Crystal, Symmetry, Case, measured, Method, Remark, Result
Fe3Ge, -, "(111)-oriented film, around 8 angstroms thick, outermost iron swapped out for osmium", -, DFT-PBE, -, E_vac − E_F 4.67 eV
TiMoS2Se2, P-6m2, "In substituting for Ti, 1 in 4", -, PET-OMat-S (machine-learned potential), doubtful: it includes the strain energy of another functional's geometry, energy of substitution 3.49 eV
TlGaTeSe, Ama2, "As_Se (site 2 of 2), substituted fraction x = 1/8", -, AM05, doubtful: it includes the strain energy of another functional's geometry, energy of substitution 1.66 eV
Sc2AlN3, Immm, "(001) surface plane, 18.3 Å thick", -, WC, doubtful: it includes the strain energy of another functional's geometry, surface energy γ 2.84 J/m^2
Sc2CS, R3m, "Vac_Sc⁰ (13-fold site), 28-atom cell, chemical potentials of the pure elements", -, DFT-PBEsol, -, energy of formation 5.56 eV
Mg, Im-3m, -, Mg (P63/mmc): volume 23.24 Å³/atom (diffraction), MEAM (force field), -, V/N 22.8 Å³ per atom
Bi2Sb2Se3Te3, Cm, "sheet, 1 layer", -, PBE+D3, doubtful, effective mass of electrons 0.12 mₑ
ilmenite NaSbO3, R-3, "(10-11) surface, 9.0 Å film", "bulk NaSbO3 (ilmenite, R-3): band gap 3.6 eV", PBE0@PBE, -, calculated band gap E_g 4.28 eV
Sc4Al3GaO12, R3, -, -, rSCAN, doubtful: it includes the strain energy of another functional's geometry, "energy of mixing ΔE_mix (reference states: ScGaO3 and ScAlO3, both in space group R32) 0.156 meV/atom"
InBP2, R3m, "(11-20) surface, 7.2 Å film", -, r²SCAN+rVV10, -, ionization potential 5.18 eV
TiTaSi4, Amm2, "neutral Ta-on-Ti antisite, 30-atom cell", -, DFT (LDA), -, density of states within about 0.4 eV of the Fermi energy 0.433 states/eV per atom
In3GaPSb3, Pmm2, "Vac_Ga⁰, 32-atom cell, chemical potentials of the pure elements", -, DFT-r2SCAN, doubtful: it includes the strain energy of another functional's geometry, energy of formation 2.44 eV
AuScO2, P63/mmc, -, -, DFT-PBEsol, -, formation energy from the elements -2.27 eV per atom
Ru2Rh, C2/c, "(001) surface plane, 10.6 Å thick", -, DFT-r2SCAN, -, density of states within about 0.2 eV of the Fermi energy 1.153 states/eV per atom
MgYLu, C2, -, -, DFT-PBEsol, -, "density of states within about 0.4 eV of the Fermi energy 1.276 states/eV per atom; energy of mixing ΔE_mix (reference states: MgY2 and MgLu2, both in space group R32) 9.066 meV/atom"
Ge3Si5, Cm, "Vac_Ge⁰ (next to 1 Ge and 3 Si), 32-atom cell, Ge-rich growth conditions", -, DFT-PBE, doubtful: it includes the strain energy of another functional's geometry, energy of formation 2.37 eV
AlB2-type VB2, P6/mmm, "(11-20) surface plane, 9.0 Å thick", -, DFT-PBE, -, surface energy γ 3.15 J/m^2
In3Al2P2As3, Cm, "(010) surface plane, 8.3 Å thick", -, HSE06@PBE, -, EA 3.76 eV
Mg2TiGeO6, R3, "Li substituting for Mg (site 1 of 2), 1 in 8", -, DFT-PBE, -, energy of substitution 3.55 eV
hcp Sr, -, "(10-10) surface plane, 10.9 Å thick", -, DFT-PBEsol, -, density of states within about 0.2 eV of the Fermi energy 1.400 states/eV per atom
Hf2CoNi3Si4, C222, -, -, DFT-PBEsol, -, net magnetic moment μ 0.08 μB per atom
MgZnTe2, R3m, "Vac_Zn⁰ (site 1 of 2), 32-atom supercell", -, DFT-PBEsol, "doubtful: the moment doesn't fit the electron count, so bands are partly filled on this k-mesh", net spin magnetization integrated over the cell 1.308 μ_B; maximum site-projected spin moment 0.142 μ_B
Ag5Pb2O6, P-31m, "In_Pb, 16.7% In doping", -, DFT-r2SCAN, -, unit cell dimension a 5.923 angstrom; lattice parameter c 6.441 angstrom; mean dopant–neighbour distance over the 6 closest atoms 2.194 angstrom; ΔV/V (per-atom volumes) -1.582 %
pyrite-type PtP2, Pa-3, -, -, DFT (LDA), doubtful: it includes the strain energy of another functional's geometry, formation energy from the elements -0.77 eV per atom